First-principles data

Q: What does PBEsol give for cubic ScN (biaxial ε∥ = -0.75%, (110) plane)?
A: The average volume per atom is 11.0 A^3/atom.
Experiment gives unstrained ScN (Fm-3m) a volume of 10.94 Å³/atom (diffraction).

Task: estimate the OFR2 result for HfNbInC (P-3m1).
Answer: average volume per atom 16.4 A^3/atom

Task: estimate the r2SCAN result for Cu6TaVTe8 (P-4m2).
Answer: average volume per atom 26.1 A^3/atom

Q: What does SOGGA give for Li2CdGeSe3Te (Cm)?
A: The average volume per atom is 25.1 A^3/atom.

Q: What does PET-OMat-S (machine-learned potential) give for Ni4CuIn5 (P3m1)?
A: The average volume per atom is 17.3 A^3/atom.

Q: What does PET-MAD-S 1.6 (machine-learned potential) give for ZrS (P4/nmm) (remark: doubtful: it relaxed to a cell whose proportions differ from the given one's by over 8%)?
A: The average volume per atom is 18.7 A^3/atom.
Experimentally, ZrS (P4/nmm) has a volume of 19.88 Å³/atom (diffraction).

Task: estimate the PET-OMat-S (machine-learned potential) result for YRu4Sn6 (I-42m).
Answer: average volume per atom 21.5 A^3/atom

Q: What does r2SCAN+SOC give for Ti2AlSi2 (Immm)?
A: The average volume per atom is 14.9 A^3/atom.

Q: What does PBEsol give for Ti2CoPtSi2 (R3m)?
A: The average volume per atom is 15.6 A^3/atom.

Q: What does r2SCAN give for KAlSeS (P1)?
A: The average volume per atom is 28.4 A^3/atom.

Q: What does SevenNet-l3i5 (machine-learned potential) give for Ti2N2S (Cmc21)?
A: The average volume per atom is 18.3 A^3/atom.

Q: What does r2SCAN give for Nb3Mo2Cu2 (R3m)?
A: The average volume per atom is 16.0 A^3/atom.

Q: What does HSE12s give for Ba2Pt2Pd2P3 (I-4m2)?
A: The average volume per atom is 20.1 A^3/atom.

Task: estimate the PET-OMat-S+D3(BJ) (machine-learned potential) result for SO2 (P42/mbc).
Answer: average volume per atom 14.4 A^3/atom
Experimentally, SO2 (Aea2) has a volume of 18.45 Å³/atom (143 K, diffraction).

Q: What does PET-OMat-S (machine-learned potential) give for Ru3RhAl4 (Cmmm)?
A: The average volume per atom is 13.5 A^3/atom.

Task: estimate the PBEsol result for Ir8Ni3 (C2/m) (at 5 GPa).
Answer: average volume per atom 13.0 A^3/atom

Task: estimate the PBEsol result for Mg2RhAl3 (R-3m) (at 15 GPa).
Answer: average volume per atom 14.7 A^3/atom

Q: What does AM05 give for KLa2MnO5 (Immm) (parallel (FM) spin order)?
A: The average volume per atom is 15.2 A^3/atom.

Task: estimate the PBEsol result for AgBC4N4 (P-43m).
Answer: average volume per atom 18.4 A^3/atom

Task: estimate the PBEsol result for Fe2Co5Ni3 (C2/m).
Answer: average volume per atom 10.5 A^3/atom

Task: estimate the MACE-MPA-0 (machine-learned potential) result for NaMoIn2F6 (I4/mmm).
Answer: average volume per atom 18.1 A^3/atom

Task: estimate the r2SCAN result for Sr3MoO6 (P21/c) (at 4 GPa).
Answer: average volume per atom 14.3 A^3/atom

Task: estimate the PET-OMat-S (machine-learned potential) result for Ti2Te (C2/m).
Answer: average volume per atom 20.7 A^3/atom

Q: What does PET-OMat-S+D3(BJ) (machine-learned potential) give for Mg4Sn3S7 (Imm2)?
A: The average volume per atom is 20.3 A^3/atom.

Q: What does r2SCAN give for CuFeBr2I2 (P1) (biaxial ε∥ = +1%, (001) plane)?
A: The average volume per atom is 34.1 A^3/atom.

Q: What does MACE-MPA-0 (machine-learned potential) give for TcPt3O6 (Cmmm)?
A: The average volume per atom is 11.8 A^3/atom.

Q: What does PBEsol+D3 give for CH6N4O4 (P21/c) (at 4 GPa)?
A: The average volume per atom is 7.2 A^3/atom.
Experiment gives CH6N4O4 (P21/c) at ambient pressure a volume of 9.09 Å³/atom (296 K, diffraction).

Task: estimate the r2SCAN+D3(BJ) result for WSSe (R3m).
Answer: average volume per atom 19.2 A^3/atom

Task: estimate the PET-MAD-S 1.6 (machine-learned potential) result for Ba2TiO4 (I4/mmm).
Answer: average volume per atom 15.3 A^3/atom
As measured, Ba2TiO4 (P21/c) has a volume of 17.61 Å³/atom (diffraction).

Task: estimate the PBEsol result for tetragonal CsO2.
Answer: average volume per atom 22.3 A^3/atom
When it is measured, the volume is 24.55 Å³/atom (diffraction).

Task: estimate the MACE-MPA-0 (machine-learned potential) result for CuMnS2 (P63/mmc).
Answer: average volume per atom 16.7 A^3/atom

Task: estimate the r2SCAN result for BaPdSn2 (Pnma).
Answer: average volume per atom 27.1 A^3/atom